Computed values

ErLi2Au3 (space group P4/mmm) was studied in LDA (remark: not the ground state; doubtful), where its N(E) within ~0.2 eV of EF equals 2.843 states/eV per atom. Within r²SCAN+SOC, Ti3Mo2Cu (space group P4/mmm, No. 123) is found to have a N(E) within ~0.2 eV of EF of 1.067 states/eV per atom. Within HSE06, NbTa2Fe3 (space group P4/mmm) is found to have a N(E) within ~0.2 eV of EF of 0.517 states/eV per atom, a spin polarization P close to the Fermi level of 31.35 % and a largest on-site spin moment of 2.706 μB. Within r²SCAN-L, TiMoAuAl5 (space group Pmm2, No. 25) is found to have a N(E) within ~0.2 eV of EF of 0.495 states/eV per atom. LaHf (space group Pm-3m, No. 221) was studied in r²SCAN+SOC (remark: doubtful), where its N(E) within ~0.2 eV of EF equals 1.218 states/eV per atom and its mean carrier speed at the Fermi energy equals 2.992 10⁵ m/s. Within PBEsol, V4Ta5 (space group I4/mmm, No. 139) (using the V4W5 cell parameters) is found to have a N(E) within ~0.2 eV of EF of 1.292 states/eV per atom. Within HSE06, Heusler MnCo2Ge ((001) in-plane biaxial strain of -1.5%) is found to have a N(E) within ~0.2 eV of EF of 0.390 states/eV per atom, a spin polarization P close to the Fermi level of -13.83 %, a largest on-site spin moment of 3.602 μB, a strain energy of 4.474 meV atom⁻¹ and a direction-averaged in-plane stress σip (positive for tension) of -4.266 GPa. Measurements on unstrained MnCo2Ge (Fm-3m) find an ordered moment of 3.25 μB (for Mn, XMCD). Within HSE12s, L10 TiRh is found to have a N(E) within ~0.2 eV of EF of 0.780 states/eV per atom and a mean carrier speed at the Fermi energy of 5.470 10⁵ m/s. HfPdAg (space group I4mm, No. 107) (-0.5% [110] uniaxial strain) was studied in HSE06, where its N(E) within ~0.2 eV of EF equals 0.257 states/eV per atom and its mean carrier speed at the Fermi energy equals 7.274 10⁵ m/s. Cu6InSn2 (space group C2/m, No. 12) (using the Au6InSn2 cell parameters) was studied in PBEsol, where its N(E) within ~0.2 eV of EF equals 0.416 states/eV per atom. Within r²SCAN-L, Pt3Si (space group C2/m, No. 12) is found to have a N(E) within ~0.2 eV of EF of 0.208 states/eV per atom. Within r²SCAN, BiInSb2Te6 (space group Imm2, No. 44) ([001]–[010] shear strain: +2.4%) is found to have a N(E) within ~0.2 eV of EF of 0.439 states/eV per atom, a strain energy of 0.055 meV atom⁻¹ and a σ_shear of 0.048 GPa. Within HSE03, MgTi2B6 (space group P6/mmm) is found to have a N(E) within ~0.2 eV of EF of 0.171 states/eV per atom. Within vdW-DF-C09, BaRuGeO6 (space group P312, No. 149) is found to have a N(E) within ~0.2 eV of EF of 0.700 states/eV per atom and a largest on-site spin moment of 0.001 μB. Pd2Co3Pt2Ni (space group I-4m2) (+1.5% biaxial strain in the (100) plane, other dimensions held) was studied in PBEsol (remark: doubtful: the cells may differ in a second way, such as a distortion that only some of them made, so their differences needn't come from the stated change), where its N(E) within ~0.2 eV of EF equals 1.216 states/eV per atom. TaWIrNi5 (space group Amm2) was studied in SG4, where its N(E) within ~0.2 eV of EF equals 0.691 states/eV per atom. hcp Ru (space group P63/mmc, No. 194) ((0001) in-plane biaxial strain of -1.6%) was studied in HSE06, where its N(E) within ~0.2 eV of EF equals 0.562 states/eV per atom, its mean carrier speed at the Fermi energy equals 9.582 10⁵ m/s and its direction-averaged in-plane stress σip (positive for tension) equals -14.11 GPa. Within rev-vdW-DF2, 2Ha-TaSe2 (-1.2% [1-100] uniaxial strain) is found to have a N(E) within ~0.2 eV of EF of 0.813 states/eV per atom. Within AM05, Cu2NiSn (space group R3m) (at 10 GPa) is found to have a N(E) within ~0.2 eV of EF of 0.393 states/eV per atom. Within PBEsol, FeCo3N (space group Pm-3m) (+2.4% uniaxial strain along [110]) is found to have a N(E) within ~0.2 eV of EF of 0.814 states/eV per atom, a spin polarization P close to the Fermi level of -68.88 %, a largest on-site spin moment of 3.042 μB, a spin-orbit-induced magnetic anisotropy energy (positive for an easy axis) of 0.009 meV atom⁻¹, a MAE density (easy axis if positive) of 0.146 MJ/m³ and an orbital part of the moment on the most strongly magnetic element of 0.079 μB. V2FeC2 (space group Cmc21, No. 36) was studied in LDA, where its N(E) within ~0.2 eV of EF equals 0.876 states/eV per atom, its spin polarization P close to the Fermi level equals -11.79 % and its largest on-site spin moment equals 0.887 μB. Within v2-sregTM, Sc2HfN3 (space group P-3m1, No. 164) is found to have a N(E) within ~0.2 eV of EF of 0.179 states/eV per atom. Within rSCAN, Rh2Pd3 (space group R-3m, No. 166) (at p = 4 GPa) is found to have a N(E) within ~0.2 eV of EF of 1.661 states/eV per atom. Within PBEsol+SOC, Nd2MnIr4As3 (space group P-4m2, No. 115) is found to have a N(E) within ~0.2 eV of EF of 1.587 states/eV per atom, a largest on-site spin moment of 2.946 μB and a highest atom-resolved orbital moment mL in absolute value of 2.074 μB.